First-principles data

| Compound | Symmetry | System | Functional | Result | expt. |
|---|---|---|---|---|---|
| Ho2ScRu2Si3 | Cmcm, orthorhombic | ion: O, by: interstitial, directions: 1 | a learned potential (on structures that it relaxed and DFT didn't) | ML-potential diffusion barrier for interstitial oxygen along the most favourable path 0.83 eV | - |
| Ti2BN(010) surface | Cmcm, orthorhombic | - | r2SCAN | work function φ 2.69 eV | - |
| MgAl28O42 | R3, rhombohedral | - | r2SCAN | volume per atom 9.0 Å^3/atom | - |
| PtGe2 | Cmce, orthorhombic | - | r2SCAN | volume per atom 17.4 Å^3/atom | PtGe2 (Pnnm): volume 17.39 Å³/atom (diffraction) |